{"formula": "rhombohedral Mg4SiGe (11-20) surface", "sg": "R-3m, #166", "case": "6.7 Å film", "xc": "DFT-HSE06", "remark": "doubtful: the step to a band edge, which was taken from another method's bands, may not hold here", "theoretical band gap [eV]": 0.0}
{"formula": "orthorhombic PdCuSn2 (010) surface", "sg": "Pnnm, #58", "case": "3.5 Å film", "xc": "DFT-PBEsol", "work function [eV]": 4.3}
{"formula": "HfPt3S3Te5", "case": "sheet", "xc": "DFT-PBEsol", "mean distance to the nearest neighbour [Å]": 2.523, "height between the outermost atoms [Å]": 3.516, "lattice constant a [Å]": 3.749, "lattice constant b [Å]": 12.87, "mean distance from Te to its 3 nearest neighbours [Å]": 2.713}
{"formula": "monoclinic MgSn2GeO4", "sg": "Pm, #6", "xc": "rVV10", "theoretical smallest direct gap [eV]": 1.958}
{"formula": "Cd6SSe5", "sg": "R3", "case": "Mg substituting for Cd (site 3 of 4), 1 in 12", "xc": "DFT-r2SCAN", "lattice constant a [Å]": 7.447, "lattice constant c [Å]": 21.02, "mean distance from the doped site to its 4 nearest neighbours [Å]": 2.575, "change in volume per atom [%]": -0.760}
{"formula": "monoclinic GeSi5N8", "sg": "Pm, #6", "case": "neutral antisite Ge on the Si sublattice (Ge_Si) (site 4 of 5), 28-atom cell, from the pure elements", "xc": "PBE+D3(BJ)", "remark": "doubtful: it includes the strain energy of another functional's geometry", "formation energy [eV]": 2.6}
{"formula": "hexagonal MnNiP", "sg": "P-62m, #189", "xc": "DFT-PBEsol", "lattice constant a [Å]": 5.781, "lattice constant c [Å]": 3.404}
{"formula": "galena (lead monosulfide)", "sg": "Fm-3m, #225", "case": "(001) surface, 11.8 Å film", "xc": "MACE-MPA-0 (machine-learned potential)", "surface energy [J/m²]": 0.1}
{"formula": "cuprite-type disilver oxide (111) surface", "case": "13.6 Å film", "xc": "SevenNet-l3i5 (machine-learned potential)", "surface energy [J/m²]": 0.4}
{"formula": "monoclinic Mg5ZnO6", "sg": "C2/m, #12", "xc": "MACE-MPA-0+D3(BJ) (machine-learned potential)", "volume [Å³ per atom]": 9}
{"formula": "Ga3Al2P5", "sg": "R3m", "case": "(11-20) surface, 7.8 Å film", "xc": "WC", "ionization energy [eV]": 5.4}
{"formula": "O3-potassium chromium disulfide", "xc": "DFT-PBEsol", "volume [Å³ per atom]": 20, "expt.": "volume = 19.99 Å³/atom (diffraction)"}
{"formula": "W (wolfram)", "case": "(110) surface, 6.8 Å film", "xc": "revPBE", "work function [eV]": 4.5, "expt.": "work function = 5.15 eV (bcc, single crystal, (110) face, contact potential difference)"}
{"formula": "tetragonal Mn3O4 (manganomanganic oxide)", "sg": "I41/amd, #141", "case": "Mn-site Cd (Cd_Mn) (site 1 of 2), 1 in 12", "xc": "DFT-r2SCAN", "remark": "not the ground state; doubtful: it includes the strain energy of another functional's geometry", "substitution energy [eV]": 1.5}
{"formula": "tetragonal MnFeNi", "sg": "I4mm, #107", "xc": "SevenNet-l3i5 (machine-learned potential)", "volume [Å³ per atom]": 11}
{"formula": "AlGaN2", "sg": "P3m1", "case": "Ti substituting for Al (site 3 of 3), 16.7% Ti", "xc": "DFT-PBEsol", "remark": "doubtful: the moment doesn't fit the electron count, so bands are partly filled on this k-mesh", "net spin moment of the cell [μB]": 0.531, "largest spin moment on one atom [μB]": 0.258}
{"formula": "orthorhombic TiGeSi", "sg": "Fdd2, #43", "xc": "PET-OMAD-S (machine-learned potential)", "volume [Å³ per atom]": 15}
{"formula": "monoclinic Hf2ZrS6", "sg": "C2/m, #12", "case": "2D sheet, 2 layers", "xc": "PBE+D3(BJ)", "mean distance to the nearest neighbour [Å]": 2.545, "height between the outermost atoms [Å]": 8.697, "mean spacing of the layers [Å]": 5.776}
{"formula": "WS2 (tungsten(IV) sulfide)", "case": "S-site Br (Br_S) in a sheet, 1 in 24", "xc": "DFT-PBEsol", "remark": "doubtful", "work function [eV]": 4.0}
{"formula": "tetragonal NbTiN2", "sg": "P4/mmm, #123", "xc": "DFT-PBEsol", "density of states within about 0.4 eV of the Fermi level [states/eV per atom]": 0.443}
{"formula": "triclinic Cd2SSe", "sg": "P1, #1", "case": "S-site As (As_S) (site 1 of 3), 1 in 6", "xc": "vdW-DF", "theoretical widest gap near the Fermi level [eV]": 0.770, "theoretical gap between filled and empty levels [eV]": 0.000}
{"formula": "Hf3S4Se2", "case": "neutral antisite Se on the S sublattice (Se_S) (site 2 of 4) in a sheet, 27-atom cell", "xc": "DFT-PBE", "height between the outermost atoms [Å]": 3.075, "mean outward shift of the defect site's first shell of neighbours [Å]": 0.014, "largest shift of a host atom [Å]": 0.021}
{"formula": "orthorhombic LiAuAsCl", "sg": "Pmmn, #59", "case": "neutral vacant As site (Va_As), 32-atom cell, from the pure elements", "xc": "PBE+D3", "remark": "doubtful: it includes the strain energy of another functional's geometry", "formation energy [eV]": 0.9}
{"formula": "Ti4C3", "sg": "R-3m", "xc": "DFT-PBE", "density of states within about 0.4 eV of the Fermi level [states/eV per atom]": 0.619}